Calculated properties

1. MnRh2O4 (Fd-3m): r²SCAN+U formation energy -1.33 eV atom⁻¹
2. CsCoScSe3 (Cmcm): r²SCAN+rVV10 crystal density 4.86 g/cc, energy above the convex hull of competing phases -25 meV atom⁻¹, atomization energy per atom 4.40 eV atom⁻¹
3. FeIn2AlO6 (P-6m2): r²SCAN+U cell volume per atom 11.3 Å^3/atom
4. HfTaAl3C4 (P-6m2): PBE cell volume per atom 11.6 Å^3/atom
5. LiCuMnSe2 (Fdd2): r2SCAN crystal density 4.62 g/cc, energy above the convex hull of competing phases 40 meV atom⁻¹, atomization energy per atom 3.56 eV atom⁻¹
6. AgGaBr4 (C2221): r2SCAN magnetization M 0.00 Bohr magnetons per atom
7. EuRuSi (P4/nmm): r2SCAN formation energy -0.73 eV atom⁻¹
8. Ti2FeRh5B2 (P4/mbm): r2SCAN crystal density 9.11 g/cc, energy above the convex hull of competing phases 63 meV atom⁻¹, atomization energy per atom 6.01 eV atom⁻¹, density of states at the Fermi level 0.52 per eV per atom
9. PbMnO(BO3) (Pnma): r2SCAN formation energy -2.09 eV atom⁻¹
10. Lu3TaO4N2 (P21): HSE06 theoretical band gap 4.32 eV
11. Zr5Ga4 (P63/mcm): r2SCAN crystal density 6.99 g/cc, energy above the convex hull of competing phases 51 meV atom⁻¹, atomization energy per atom 5.04 eV atom⁻¹, density of states at the Fermi level 0.95 per eV per atom
12. tellurium disulfide (C2): r²SCAN+rVV10 crystal density 3.86 g/cc, atomization energy per atom 2.85 eV atom⁻¹
13. MoP2O7 (P21): r2SCAN cell volume per atom 13.8 Å^3/atom; vs experiment: MoP2O7 (Pa-3): volume = 12.53 Å³/atom (diffraction)
14. Sr2PtH6 (I4/mmm): r2SCAN theoretical band gap 1.30 eV
15. sodium thioantimonite (R3m): PBEsol cell volume per atom 25.7 Å^3/atom
16. AcThS3 (Pnma): r²SCAN+rVV10 magnetization M 0.00 Bohr magnetons per atom
17. ErRh2Si (Pnma): PBE cell volume per atom 16.6 Å^3/atom
18. magnesium antimonide (P-4m2): r2SCAN magnetization M 0.00 Bohr magnetons per atom
19. BaSrLaI7 (C2/m): r²SCAN+rVV10 theoretical band gap 2.95 eV
20. BiSF (R3m): HSE06+D3 formation energy -1.25 eV atom⁻¹
21. NaMgAlO3 (C2/m): HSE06 magnetization M 0.00 Bohr magnetons per atom
22. ThNi2H6 (P6/mmm): r2SCAN cell volume per atom 8.0 Å^3/atom
23. LiPaO3 (Immm): r2SCAN crystal density 7.94 g/cc, atomization energy per atom 6.62 eV atom⁻¹
24. Li5V3O8 (C2/m): r²SCAN+U crystal density 3.84 g/cc, energy above the convex hull of competing phases 34 meV atom⁻¹